Computed values

formula, symmetry, theory, remark, result, experimental value
Mg2Cd3S3Te2, R3m, r²SCAN+D4, -, conduction-band effective mass 0.19 m₀, -
trigonal CdBeZn2S4, "P3m1, no. 156", r2SCAN meta-GGA, -, harmonic mean of the directional hole effective masses 0.615 m₀, -
Mg3AuAl3Si2, P-62m, DFT-LDA, -, formation enthalpy -0.28 eV atom⁻¹, -
chalcopyrite Ga0.5Al0.5P, -, HSE06 hybrid DFT, doubtful: it includes the strain energy of another functional's geometry, total energy with respect to the R3m structure 1.22 meV/atom, -
monoclinic lead hafnate, "C2/m, no. 12", r2SCAN meta-GGA, -, average volume per atom 15.2 A^3/atom, "PbHfO3 (Pbam): volume = 14.10 Å³/atom (100 K, diffraction)"
trigonal Mn2CoPt9, "P-3m1, no. 164", DFT (PBEsol), not the ground state, ρ 18.50 g/cm^3; ⟨dNN⟩ 2.720 angstrom; cell length a 5.457 angstrom; c lattice constant 6.697 angstrom; average distance from the Co site to its 12 nearest neighbors 2.724 angstrom, -
Mg4ZrSnO8, P2/m, SOGGA, -, aggregate shear-wave velocity VS 4.215 km s⁻¹; Debye temperature ΘD from the average sound velocity 622.8 K, -
cubic ZrRuAl2, "F-43m, no. 216", PET-MAD-S 1.6 (machine-learned potential), -, bulk modulus B0 151 GPa, -